Calculated properties

corundum-type indium oxide(0001) slab, thickness t = 9.7 Å by HSE06@PBE → ionisation energy 7.70 eV; vs experiment: In2O3 (Ia-3): ionisation energy 8.15 eV
aluminum nitride(10-10) slab, thickness t = 10.8 Å by r²SCAN+rVV10 → ionisation energy 5.91 eV; vs experiment: AlN (P63mc): ionisation energy 9.5 eV (air-exposed epitaxial film, unchanged after sputter and anneal, synchrotron ARUPS)
Ge5Si(100) slab (Imm2), 4.0 Å thick hydrogen-passivated film by PBE → ionisation energy 4.99 eV
indium nitride, thin (11-20)-oriented layer, slab thickness of about 7 Å by PBEsol → ionisation energy 5.43 eV
sinoite (disilicon dinitride oxide), (010) slab, thickness t = 8.3 Å by PBE → ionisation energy 6.54 eV
GaAlN2 (Cm), (010) surface, 4.8 Å film by PBE → ionisation energy 5.46 eV
β-H2CdO2, two-dimensional structure, 3 monolayers by r²SCAN+D3(BJ) → ionisation energy 4.50 eV
AsP, neutral arsenic on the phosphorus site (site 3 of 3) in a sheet, 36-site supercell by LDA → ionisation energy 4.49 eV
sodium tetraselenophosphate(100) slab (P-421c), thickness t = 18.4 Å by PBE → ionisation energy 5.36 eV
silicon(001) slab, 5.4 Å thick hydrogen-passivated film by LDA → ionisation energy 5.42 eV
PtSTe, two-dimensional structure by optB88-vdW (remark: doubtful) → ionisation energy 6.46 eV
HfVO4(100) slab (P21), thickness t = 4.8 Å by r2SCAN → ionisation energy 5.72 eV
Al2TeS, sheet by LAK (remark: doubtful) → ionisation energy 5.11 eV
CdGa4As4S (R3m), (11-20) surface, 8.0 Å film by LDA → ionisation energy 5.24 eV
Cd4S3Se (P3m1), (11-20) surface, 4.2 Å film by PBE → ionisation energy 6.09 eV
Sc4AlGaN6(010) slab (C2/m), thickness t = 9.2 Å by vdW-DF-cx → ionisation energy 3.22 eV
polar orthorhombic hafnium oxide(010) slab (Pca21), thickness t = 10.1 Å by HSE06@PBE → ionisation energy 8.24 eV
ordered GeS0.5Se0.5 (P21/m), two-dimensional structure, 2 monolayers by rVV10 → ionisation energy 4.91 eV; vs experiment: GeS0.5Se0.5 (alloy, Pnma): ionisation energy 5.6 eV (XPS)
Zn3SeTe2(11-20) slab (P3m1), thickness t = 6.3 Å by PBEsol → ionisation energy 5.35 eV
B1 magnesium telluride(001) slab, thickness t = 17.9 Å by HSEsol → ionisation energy 5.44 eV
WMoSe4 (Pmma), sheet, 1 layer by HSE06@PBE → ionisation energy 5.32 eV
ordered GaTe0.5Se0.5 (P63mc), two-dimensional structure, 1-layer slab by PBE+D3(BJ) (remark: doubtful) → ionisation energy 5.44 eV
Ga6Te3Se2S, sheet by PBE (remark: doubtful) → ionisation energy 5.54 eV
tungsten disulfide (P63/mmc), two-dimensional structure, 1-layer slab by r²SCAN+rVV10 → ionisation energy 5.94 eV; vs experiment: WS2 (R3m): ionisation energy 5.74 eV (film, 1 layer)